Simulation summary

Calculations on Sc3CrO6 (R-3) with DFT-LDA (remark: in its own antiferromagnetic order) yield a magnetization M of 0.00 μB per atom.
Experimentally, CaS (Fm-3m) has a smallest direct gap of 5.34 eV (NaCl type, single crystal, 2 K, direct gap at X point). Calculations on rock-salt CaS (Fm-3m) with revPBE+D3 yield a calculated minimum vertical gap between the valence and conduction bands of 3.18 eV.
Measurements on RbCu2VS4 (Ama2) find a volume of 22.71 Å³/atom (293 K, diffraction). Calculations on RbCu2VS4 (Ama2) with B3LYP yield a cell volume per atom of 25.4 Å³ per atom.
Calculations on CeCoIn5 (P4/mmm) with DFT-LDA yield an isotropic shear modulus of 48.6 GPa, an isotropic Young's modulus of 123 GPa, an effective isotropic Poisson ratio of 0.263, an elastic constant C11 of 153 GPa, an elastic constant C12 of 48.4 GPa and an elastic constant C13 of 56.0 GPa.
With HISS, we obtain for β-SrCN2 (R-3m) (on the r2SCAN structure) a calculated Eg of 4.94 eV.
Measurements on V3Ge (Pm-3n) find a volume of 13.65 Å³/atom (diffraction). Calculations on A15 V3Ge (Pm-3n) with r²SCANh yield a cell volume per atom of 13.3 Å³ per atom.
With DFT (PBE), we obtain for B2 ruthenium aluminide an elastic constant C33 of 317 GPa, an elastic constant C44 of 124 GPa and an elastic constant C66 of 124 GPa.
Experiment gives Sb2Te3 (R-3m) a static permittivity of 36.5 (along c). With BLYP, we obtain for rhombohedral Sb2Te3 (R-3m) (remark: it relaxed far from the starting structure) a static εr of 176.0.
When LiCuVO4 (Imma) is measured, the ordered moment is 0.31 μB (for Cu, by neutron diffraction, on a single crystal). With revPBE, we obtain for LiCuVO4 (Imma) (remark: it relaxed far from the starting structure) a Cu spin magnetic moment ms of 0.56 μB.
Calculations on rocksalt vanadium nitride with PBE0 (remark: in its own antiferromagnetic order) yield a magnetization M of 0.00 μB per atom.
With r2SCAN meta-GGA, we obtain for PrFe4P12 (Im-3) an isotropic Young's modulus of 309 GPa.
When FeAl2O4 (Fd-3m) is measured, the shear modulus is 84.5 GPa (single crystal, MHz ultrasonics), the Poisson's ratio is 0.324 (spinel, 298 K, Hill average from single-crystal constants, ultrasonic pulse), the C11 is 266 GPa (single crystal, MHz ultrasonics) and the C12 is 182.5 GPa (hercynite, spinel, single crystal, 298 K). With HSE06 hybrid DFT, we obtain for FeAl2O4 (Fd-3m) an isotropic shear modulus of 86.7 GPa, an isotropic Young's modulus of 228 GPa, an effective isotropic Poisson ratio of 0.316, an elastic constant C11 of 274 GPa, an elastic constant C12 of 173 GPa and an elastic constant C13 of 173 GPa.
Measurements on Zr2Ni (I4/mcm) find a bulk modulus of 119 GPa (CuAl2 (C16) type, extrapolated to 0 K). Calculations on C16 Zr2Ni (I4/mcm) with r2SCAN meta-GGA yield an incompressibility of 123 GPa.
Experiment gives YAl3(BO3)4 (R32) a C11 of 404.7 GPa (295 K, ultrasonic pulse-echo), a C12 of 211.4 GPa (295 K, ultrasonic pulse-echo) and a C13 of 97.5 GPa (295 K, ultrasonic pulse-echo). Calculations on huntite-type YAB with vdW-DF3-opt2 yield an isotropic shear modulus of 82.1 GPa, an isotropic Young's modulus of 216 GPa, an effective isotropic Poisson ratio of 0.316, an elastic constant C11 of 391 GPa, an elastic constant C12 of 206 GPa and an elastic constant C13 of 95.6 GPa.
With HSEsol, we obtain for SrIn2As2 (P63/mmc) a cell volume per atom of 27.6 Å³ per atom.
With r2SCAN meta-GGA, we obtain for cubic potassium cobalt fluoride a calculated minimum vertical gap between the valence and conduction bands of 1.86 eV.
Measurements on Fe3Si (Fm-3m) find a net moment of 1.2 μB/atom (roughly). Calculations on triiron silicide (Fe3Si) (Fm-3m) with PBE+D3 yield a magnetization M of 1.21 μB per atom.
Calculations on Ba2TbNbO6 (I4/m) with r²SCAN+D4 (remark: 4f levels left out) yield a calculated Eg of 3.62 eV.
Calculations on dwornikite (NiSO4·H2O) with optB88-vdW yield a Ni spin magnetic moment ms of 1.59 μB.
Calculations on SrHI3O9 (P21/c) with revPBE (remark: it relaxed far from the starting structure) yield a unit-cell edge length a of 7.453 Å, a unit cell dimension b of 17.117 Å, a unit cell dimension c of 7.749 Å and a β of 91.82 °.
When GdRh (phase not stated) is measured, the saturation moment per atom is 3.3 μB (4.2 K). Calculations on GdRh (Pm-3m) with LAK yield a magnetization M of 3.46 μB per atom.
Experimentally, Co2TiGa (Fm-3m) has a volume of 12.47 Å³/atom (diffraction). Calculations on Heusler Co2TiGa with r²SCAN+D4 yield a cell volume per atom of 12.2 Å³ per atom.
With optB86b-vdW, we obtain for La3CuGeSe7 (P63) a ΔEf of -1.45 eV per atom.
When CuS0.5O2.5 (alloy, C2/m) is measured, the saturation moment per atom is 0.0575 μB (along b, 1.5 K, neutron diffraction). With r²SCAN+D3, we obtain for dolerophanite (copper oxysulfate) (remark: in its own antiferromagnetic order) a magnetization M of 0.00 μB per atom.